DFT results

r²SCAN predicts that tetragonal NiCuIn4 (space group P4/mmm) (remark: without LO-TO splitting) has an ω_max(Γ) of 192 cm⁻¹.
TPSS gives Ba2Bi2O2Te2S (space group C2/m) (remark: doubtful: it includes the strain energy of another functional's geometry) a formation enthalpy of -1.52 eV/atom.
PBEsol gives CaAlGa3 (space group I-4m2) a c-axis resistivity–mean free path product of 37.47 10⁻¹⁶ Ω m².
PBEsol predicts that monoclinic In3GaS4Te2 (space group Cm) has an average electron effective mass of 0.21 m_e.
HSE06 gives stannite-type copper cadmium tin selenide ((100) plane strained biaxially by -3.6%) a V/N of 24.1 Å³/atom. In the lab, unstrained Cu2CdSnSe4 (I-42m) shows a volume of 24.26 Å³/atom (diffraction).
PBEsol gives tetragonal perovskite SnTiO3 a maximum phonon frequency at Γ (simulation cell) of 838.0 cm⁻¹.
HSE06 predicts that orthorhombic Lu3TaN4 (space group Cmmm) has a calculated energy band gap of 0.00 eV.
PBEsol gives hexagonal CaYPd4Al2 (space group P-6m2) a formation enthalpy of -0.85 eV/atom.
LDA gives Nb4Si3GeSe4 (space group I-42m) a V/N of 17.8 Å³/atom.
GFN1-xTB (tight binding) predicts that gamma-silicon nitride (uniaxial strain ε = +2.4% along [001]) has a strain energy per atom of 6.324 meV/atom and a uniaxial stress (+ tensile, − compressive) of 9.324 GPa.
PBEsol predicts that monoclinic TlZnInI2Br4 (space group C2) has a lowest optical-branch frequency at the BZ center (negative for an imaginary mode) of 27.65 cm⁻¹, a direction-averaged optical dielectric constant of 4.841 and a long-wavelength index of refraction (isotropic average) of 2.200.
r²SCAN predicts that monoclinic In3Ga2Bi2 (space group C2/m) (remark: doubtful: it relaxed to a cell whose proportions differ from the given one's by over 8%) has a bulk modulus B of 34 GPa.